Computed values

Within HSE06+D3, BaTe3O8 (P42/m, tetragonal) is found to have an atomic volume of 13.5 Å³/atom.

Within r2SCAN+rVV10, AuBi2 (P-3m1, trigonal) is found to have a calculated density of 12.20 g/cm³, a decomposition energy (negative if stable) of 12 meV atom⁻¹, an energy of cohesion of 2.92 eV/atom and a total DOS at the Fermi energy of 0.45 per eV per atom.

Within GGA-PBEsol, Mg3Pd6Sn (P4/mmm, tetragonal) is found to have an electron-phonon resistivity at 300 K along the direction of highest conductivity of 16.05 micro-ohm cm, a maximum-to-minimum directional resistivity ratio of 1.57, a phonon-limited electrical resistivity at 77 K from the Ziman formula of 3.73 micro-ohm cm, a phonon-limited TCR at 300 K of 0.348 % per K, a Drude scattering time τ at 300 K of 19.1 fs and a DFT-PBEsol intraband plasma frequency of 3.74 eV.

Within r2SCAN+rVV10, r-BS (R-3m, rhombohedral) (temperature: 300) is found to have a mean κ_lat at 300 K with no phonon–isotope scattering (r2SCAN phonon BTE) of 173.47 W/mK, a Γ_4ph/Γ_total of heat-carrying phonons at 300 K (r2SCAN, BTE) of 2.2 % and a Λ at κ_cum/κL = 0.5 (r2SCAN phonon BTE, 300 K) of 264.6 nm.

InMoS2 (P-6m2) was studied in LDA, where its formation energy per atom equals -0.71 eV/atom.

InGa4AlN6 (Pmm2) (temperature: 300, bands: hse06, carriers: holes, doping: 19) was studied in perturbation theory (r2SCAN), where its AMSET input high-frequency relative permittivity equals 5.6.

Within r²SCAN, the ZnInAlGeN4(001) surface (I-4, tetragonal) is found to have an E_surf of 2.33 J/m^2.

Within Boltzmann equation in PET-OMat, on a structure that the potential relaxed and DFT didn't, Na2PbNiO4 (C2/m) (temperature: 300) is found to have a mean lattice thermal conductivity κL at 300 K (BTE, machine learning potential) of 2.91 W/mK, a lattice contribution to the thermal conductivity at 300 K, maximum over all directions (Boltzmann transport, machine-learnt potential) of 3.11 W/mK, a MLIP-BTE phonon thermal conductivity at 300 K, minimised over all directions of 2.79 W/mK, an anisotropy factor κ_lat(max)/κ_lat(min) at T = 300 K from the BTE with MLIP force constants of 1.12, an average lattice thermal conductivity without isotope scattering at 300 K from the Boltzmann transport equation with a machine-learned interatomic potential of 2.91 W/mK and an avg. phonon linewidth/frequency (300 K, BTE, ML potential) of 2.85 %.

Within Boltzmann equation in PET-MAD, on a structure that the potential relaxed and DFT didn't, MgB2C2 (Cmce, orthorhombic) (temperature: 300) is found to have a relative coherence contribution to the lattice thermal conductivity at 300 K (BTE, machine-learned potential) of 8.90 %, a four-phonon scattering rate normalized to the total rate for heat-carrying phonons at 300 K (BTE with MLP force constants) of 4.9 %, a mean free path above which phonons carry half of the heat at 300 K (Boltzmann transport, machine-learned potential) of 13.9 nm, a lattice contribution to the a-axis thermal conductivity at 300 K (MLFF + BTE) of 23.75 W/mK, a MLIP-BTE κl ∥ b at 300 K of 20.66 W/mK and a c-axis κ_lat at 300 K from Boltzmann transport with a machine-learned force field of 9.14 W/mK.

Within optB86b-vdW, CsNa8Br (P4mm) is found to have a net magnetization of 0.00 μ_B/atom.

Within Boltzmann equation in PET-MAD, on a structure that the potential relaxed and DFT didn't, PdPtS2 (Pmmm) (temperature: 300) is found to have a mean lattice thermal conductivity κL at 300 K (BTE, machine learning potential) of 44.45 W/mK, a lattice contribution to the thermal conductivity at 300 K, maximum over all directions (Boltzmann transport, machine-learnt potential) of 55.38 W/mK, a MLIP-BTE phonon thermal conductivity at 300 K, minimised over all directions of 36.83 W/mK, an anisotropy factor κ_lat(max)/κ_lat(min) at T = 300 K from the BTE with MLIP force constants of 1.50, an average lattice thermal conductivity without isotope scattering at 300 K from the Boltzmann transport equation with a machine-learned interatomic potential of 47.42 W/mK and an avg. phonon linewidth/frequency (300 K, BTE, ML potential) of 0.30 %.

Within r²SCAN, ThMn2Fe2P12 (C2/m, monoclinic) is found to have a maximum on-site magnetic moment of 1.29 Bohr magnetons, a magnetization of 0.10 T, an absolute value of the spin polarization at EF of 99 % and an energetic preference for ferromagnetism over the lowest-lying alternative ordering of 8 meV per magnetic atom.

TiWRe2 (Fm-3m, cubic) (gap: HSE06, wavelength: 365, period: 100, width: 30, height: 150) was studied in an index that was given by hand (remark: a lower bound, with an index that was given by hand), where its 365 nm extinction ratio as a wire-grid polarizer equals 67.6 dB.

RaNiO3 (P4mm, tetragonal) was studied in r²SCAN, where its maximum on-site magnetic moment equals 1.21 Bohr magnetons and its magnetization equals 0.37 T.

When SiN2 (Pa-3) is measured, the bulk modulus is 354 GPa. Within r²SCAN, pyrite-type SiN2 is found to have a bulk elastic modulus of 351 GPa.

AgHg2AlTe4 (Pc, monoclinic) (temperature: 300, bands: hse06, carriers: electrons, doping: 19) was studied in AMSET without the carriers' screening of phonons (r2SCAN's bands fitted to HSE06's, with spin-orbit coupling), where its AMSET thermopower at n = 10¹⁹ cm⁻³ and T = 300 K equals -63 uV/K, its n-type PF_max at 300 K calculated with AMSET equals 2.9 μW/(cm K²), its peak n-type thermoelectric power factor S²σ at 300 K along the most favorable axis, from AMSET equals 3.1 μW/(cm K²), its AMSET n-type PF_best/PF_worst at 300 K and the optimal doping for the best axis equals 1.2 and its peak n-type ZT at 300 K with an assumed lattice thermal conductivity equals 0.08.

Within r2SCAN+rVV10, the (10-17) surface of Ge3Sb4Te3 (R3m) is found to have an E_surf of 0.49 J/m^2.

Hf3TeS5 (P31m, trigonal) was studied in r2SCAN+rVV10, where its bulk elastic modulus equals 32 GPa.

Within AMSET without the carriers' screening of phonons (r2SCAN's bands fitted to HSE06's, with spin-orbit coupling), ordered ZnSb0.5As0.5 (P212121, orthorhombic) (temperature: 600, bands: hse06, carriers: electrons, doping: 19) is found to have an AMSET thermopower at n = 10¹⁹ cm⁻³ and T = 600 K of -349 uV/K, an n-type PF_max at 600 K calculated with AMSET of 54.2 μW/(cm K²), a peak n-type thermoelectric power factor S²σ at 600 K along the most favorable axis, from AMSET of 66.7 μW/(cm K²), an AMSET n-type PF_best/PF_worst at 600 K and the optimal doping for the best axis of 1.7 and a peak n-type ZT at 600 K with an assumed lattice thermal conductivity of 1.66.

Within r²SCAN, BaMg2Bi2 (P-3m1, trigonal) is found to have a bulk elastic modulus of 35 GPa.

TaNiGe (Pnma, orthorhombic) was studied in r²SCAN, where its bulk elastic modulus equals 218 GPa.

Within r²SCAN, LiAl4 (I4/m, tetragonal) is found to have a calculated density of 2.37 g/cm³, a decomposition energy (negative if stable) of 38 meV atom⁻¹, an energy of cohesion of 3.23 eV/atom and a total DOS at the Fermi energy of 0.33 per eV per atom.

HfOSe (P213, cubic) was studied in a fit to the RPA's screening (on r2SCAN's bands), where its reciprocal screening length equals 1.39 Å⁻¹.

Within r²SCAN, the LiAl2F7(111) surface (C2/c, monoclinic) is found to have an E_surf of 0.76 J/m^2.

Cs2RbGaOS2 (P21/c) was studied in r²SCAN, where its ε∞ (r2SCAN) equals 3.37.

In the lab, CuCoO2 (R-3m) shows a volume of 10.05 Å³/atom (diffraction). CuCoO2 (P63/mmc) was studied in r2SCAN+U, where its atomic volume equals 9.8 Å³/atom.

Within r²SCAN, YHF2 (Pnma, orthorhombic) is found to have a formation energy per atom of -3.15 eV/atom.

Within r2SCAN, for the best-conducting or the mean polarisation, Bi2Te3-type In2Te3 is found to have a ħω at interband Im ε = 1 (best-conducting or mean polarization) of 0.30 eV.

Within GGA-PBEsol, the V2H(001) surface (C222, orthorhombic) (different surface termination) is found to have an E_surf of 2.11 J/m^2.

Na2AuSb (Cmcm, orthorhombic) (temperature: 600, carriers: electrons, doping: 19) was studied in phonons at Γ and the response to a field (r2SCAN+rVV10), where its static relative permittivity supplied to AMSET equals 20.8 and its effective polar phonon frequency in energy units equals 17 meV.

Within r2SCAN+rVV10, RuC (F-43m, cubic) (ISPIN = 1) is found to have a bulk elastic modulus of 282 GPa.

KPb4LaSe6 (I41/amd, tetragonal) (temperature: 600, bands: hse06, carriers: holes, doping: 19) was studied in perturbation theory (r2SCAN), where its AMSET input high-frequency relative permittivity equals 11.4.